Calculated properties

## ordered Mg₀.₅Zn₀.₅S (P4̄m2), biaxially strained by +1.5% in the (001) plane, cell otherwise fixed
PBEsol results
remark: without LO-TO splitting
highest zone-center phonon: 334 cm⁻¹

## Cd₂GeO₄ (I4̄2d)
MACE-MPA-0 (machine-learned potential) results
remark: without LO-TO splitting
highest zone-center phonon: 688 cm⁻¹

## FePtAgCu (I4̄m2)
MACE-MPA-0 (machine-learned potential) results
remark: without LO-TO splitting
highest zone-center phonon: 215 cm⁻¹

## CrMn3 (Pm-3m)
r2SCAN results
remark: without LO-TO splitting
highest zone-center phonon: 348 cm⁻¹

## ZrCu₄Zn (F4̄3m)
PET-OMat-S (machine-learned potential) results
remark: without LO-TO splitting
highest zone-center phonon: 335 cm⁻¹

## Hf₂VPb (P4/mmm)
PBEsol results
remark: without LO-TO splitting
highest zone-center phonon: 201 cm⁻¹

## beta-InSe (P6₃/mmc), under uniaxial strain of -1% in the [0001] direction
rVV10 results
remark: without LO-TO splitting
highest zone-center phonon: 212 cm⁻¹
lab value: unstrained InSe (P63/mmc): highest zone-centre phonon 227 cm⁻¹ (micro-Raman at room temperature)

## Cs₂InBiI₆ (R3)
LDA results
remark: doubtful; without LO-TO splitting
highest zone-center phonon: 117 cm⁻¹

## Ca₂Pt₂GaSn₃ (Cm)
PET-OMAD-S (machine-learned potential) results
remark: without LO-TO splitting
highest zone-center phonon: 198 cm⁻¹

## NbSi₅C₆ (P4̄m2)
PBEsol results
remark: without LO-TO splitting
highest zone-center phonon: 868 cm⁻¹

## Cu₃Pb₃Se₅Te (P3m1)
SevenNet-l3i5 (machine-learned potential) results
remark: without LO-TO splitting
highest zone-center phonon: 151 cm⁻¹

## W₂RuAg (P4/mmm)
PBEsol results
remark: without LO-TO splitting
highest zone-center phonon: 225 cm⁻¹

## NbRuCu (I4mm)
SG4 results
remark: without LO-TO splitting
highest zone-center phonon: 242 cm⁻¹

## YBrClI (P-1)
PBEsol results
remark: without LO-TO splitting
highest zone-center phonon: 240 cm⁻¹

## Ag₄In₃Sn₃ (P2/c)
PET-OMat-S (machine-learned potential) results
remark: without LO-TO splitting
highest zone-center phonon: 136 cm⁻¹

## Pb₃HgSe₂Te₂ (Amm2)
PET-OMat-S (machine-learned potential) results
remark: without LO-TO splitting
highest zone-center phonon: 145 cm⁻¹